CuBS₂ (I4̄2d, tetragonal); HSE06 hybrid DFT; theoretical band gap 2.76 eV; vs experimental value: band gap 3.61 eV (powder, UV-Vis diffuse reflectance)
CuHg₂GaS₄ (Cm, monoclinic); HSE06 hybrid DFT; theoretical band gap 0.69 eV
scheelite-type BaWO₄; r2SCAN meta-GGA; theoretical band gap 5.25 eV
K6MgTe4 (P63mc); HSE06 hybrid DFT; theoretical band gap 2.73 eV
Zr2TaTe6 (C2/m); vdW-DF3-opt2; theoretical band gap 0.00 eV
InAlO₂ (Ima2, orthorhombic); HSE06 hybrid DFT; theoretical band gap 1.52 eV
MgZn2Se3 (Cc); an optimally tuned hybrid with spin-orbit coupling; theoretical band gap 3.57 eV
Ga₃SiCN₃ (P3m1, trigonal), no spin; HSE06+D3; theoretical band gap 2.99 eV
Sr₂Pt₂In (C2/c, monoclinic); r2SCAN meta-GGA; theoretical band gap 0.00 eV
Al₂GeTe (I4̄2d, tetragonal); HSE06 hybrid DFT; theoretical band gap 1.64 eV
MgZrO₃ (R3̄, rhombohedral); DD-RSH-CAM with spin-orbit coupling; theoretical band gap 7.74 eV
Rb₂S₂ (P6̄2m, hexagonal); HSE06 hybrid DFT; theoretical band gap 2.68 eV
pyrochlore Gd₂Zr₂O₇; r²SCANh; theoretical band gap 4.44 eV
Ca₂CuAlSe₄ (I4̄2m, tetragonal); r2SCAN meta-GGA; theoretical band gap 1.50 eV
AuScSe2 (R-3m); HSE06 hybrid DFT; theoretical band gap 1.67 eV
BiScO₄ (I4₁md, tetragonal); r2SCAN meta-GGA; theoretical band gap 0.42 eV
wurtzite MgSe; r²SCAN+rVV10; theoretical band gap 3.32 eV; vs experimental value: MgSe (zinc blende, F-43m): band gap 4.05 eV (300 K)
Hf7TiO16 (P1); r2SCAN meta-GGA; theoretical band gap 3.46 eV
Na₂HgGeO₄ (I4̄, tetragonal); HSE06 hybrid DFT; theoretical band gap 2.94 eV
CdAs₂ (P3̄m1, trigonal); HSE06 hybrid DFT; theoretical band gap 0.00 eV; vs experimental value: CdAs2 (I4122): band gap 1.0 eV (approximate value, crystalline)
SrZn₂As₂ (P3̄m1, trigonal); HSE06 hybrid DFT; theoretical band gap 1.10 eV
Li2CaSiO4 (I-42m); HSE06 hybrid DFT; theoretical band gap 7.30 eV
LaAuO3 (Pbcm); r2SCAN meta-GGA; theoretical band gap 2.25 eV
YTiNbO₆ (P2₁/c, monoclinic); HSE06 hybrid DFT; theoretical band gap 5.05 eV